Computed values

[SevenNet-0 (machine-learned potential)] BaSrCuO3 (space group Imm2): E_f = -2.03 eV per atom
[MACE-MPA-0 (machine-learned potential)] tetragonal C3Nb2Ta (space group No. 139): E_f = -0.58 eV per atom
[WC] tetragonal scheelite bismuth vanadate (remark: doubtful: it includes the strain energy of another functional's geometry): E_f = -1.99 eV per atom
[PET-MAD-S 1.6 (machine-learned potential)] orthorhombic AgBr3Cl3InRb2 (space group No. 42): E_f = -1.54 eV per atom
[rSCAN] hexagonal Al2MgN4Ti (space group No. 187) (remark: doubtful: it includes the strain energy of another functional's geometry): E_f = -1.29 eV per atom
[DFT-PBE] monoclinic Ga2InN6Sc3 (space group No. 10) (remark: doubtful: it includes the strain energy of another functional's geometry): E_f = -0.83 eV per atom
[DFT-r2SCAN] Sb3Al3P2As4 (space group Cm) (remark: doubtful: it includes the strain energy of another functional's geometry): E_f = -0.20 eV per atom
[r2SCAN+rVV10] Ga6Te3Se2S, sheet (remark: doubtful: it includes the strain energy of another functional's geometry): E_f = -0.47 eV per atom
[DFT (LDA)] fluorite calcium fluoride: E_f = -4.22 eV per atom; vs experiment: formation enthalpy = -1228 kJ/mol (298 K)
[rev-vdW-DF2] trigonal AlGa3N4 (space group No. 156) (remark: doubtful: it includes the strain energy of another functional's geometry): E_f = -0.84 eV per atom
[DFT-PBE] rhombohedral Cl6PbRb4 (space group No. 167): E_f = -1.78 eV per atom
[r2SCAN+D4] rhombohedral antimony selenide: E_f = -0.27 eV per atom; vs experiment: Sb2Se3 (Pnma): formation enthalpy = -0.265 eV per atom (at 298.15 K, by direct synthesis calorimetry)
[DFT (LDA)] orthorhombic ClIn2N (space group No. 31), two-dimensional structure, 1 layer (remark: doubtful: it includes the strain energy of another functional's geometry): E_f = -0.20 eV per atom
[PET-OMat-S (machine-learned potential)] tetragonal HfK2Li2N4Ti (space group No. 121): E_f = -0.92 eV per atom
[DFT-PBE] CuPd5P2As2 (space group Fmm2): E_f = -0.13 eV per atom
[rev-vdW-DF2] rhombohedral BiSbSnTe4 (space group No. 160), two-dimensional structure, 1 layer: E_f = -0.17 eV per atom